GGA-PBEsol run on Ba3Sb2 (P-3m1) finished: volume = 42.6 Å³/atom
mBEEF run on ordered In₀.₈Al₀.₂P₀.₂Sb₀.₈ (#160) finished: volume = 32.0 Å³/atom
HSE06 run on TiCu2Zn (F-43m) finished: volume = 13.4 Å³/atom
PET-OMAD-S (machine-learned potential) run on Be1 Cd1 Se2 (#8) finished: volume = 21.8 Å³/atom
SCAN+rVV10 run on In2 S1 Te2 (#44) finished: volume = 32.6 Å³/atom
OFR2 run on Al1 Co1 Ni1 Ti1 (#47) finished: volume = 12.2 Å³/atom
MS0 run on Mg2SiO4 (Cmc21), +1.2% biaxial strain in the (001) plane finished: volume = 8.8 Å³/atom [experiment: unstrained Mg2SiO4 (Pnma): volume = 10.37 Å³/atom (diffraction)]
r²SCAN run on In2 Se1 (#164), -1.5% biaxial strain parallel to (112̄0) finished: volume = 26.9 Å³/atom
rVV10 run on F2 Li1 Mn3 S4 (#164) finished: volume = 16.1 Å³/atom
MS-B86bl run on Mg3 Pt2 Rh1 (#123) finished: volume = 15.3 Å³/atom
HISS run on ordered SnYCuAs₁.₅P₀.₅ (#8) finished: volume = 22.7 Å³/atom
GGA-PBEsol run on Al1 Ga1 Ni1 Ru1 (#47) finished: volume = 12.5 Å³/atom
PET-OMAD-S (machine-learned potential) run on Ca2 Pb1 Te3 (#164) finished: volume = 32.1 Å³/atom
PBEsol+D3(BJ) run on Al2 Cu1 Ga1 La1 (#107), -1.5% biaxial strain parallel to (001) finished: volume = 18.0 Å³/atom
PET-OMat-S (machine-learned potential) run on MgPt5P (P4/mmm) finished: volume = 15.6 Å³/atom
r2SCAN+D3(BJ)-ATM+SOC run on As1 Ga2 O8 Ta1 (#65), -2.4% biaxial strain parallel to (010) finished: volume = 9.8 Å³/atom
GGA-PBEsol run on In1 Ir1 Pd1 (#12) finished: volume = 15.9 Å³/atom
rVV10 run on V2S5 (P21/m) finished: volume = 20.8 Å³/atom
optB88-vdW run on Mo2 O8 Zr1 (#164) (remark: doubtful: it relaxed to a cell whose proportions differ from the given one's by over 8%) finished: volume = 14.8 Å³/atom [experiment: Mo2 O8 Zr1 (C2/c): volume = 13.00 Å³/atom (diffraction)]
OFR2 run on Al1 Co2 Ni1 Pt2 (#99) finished: volume = 12.4 Å³/atom
r²SCAN run on Au1 Ba1 Ga3 (#107) finished: volume = 22.6 Å³/atom
GGA-PBEsol run on ordered Mg₀.₂Zn₀.₈Te₀.₄Se₀.₆ (#8) finished: volume = 25.3 Å³/atom
TM run on Lu1 Se8 V2 Y1 (#82), -0.75% biaxial strain parallel to (001) finished: volume = 24.2 Å³/atom
GGA-PBEsol run on Cu1 F1 Te1 Zn1 (#129) finished: volume = 16.0 Å³/atom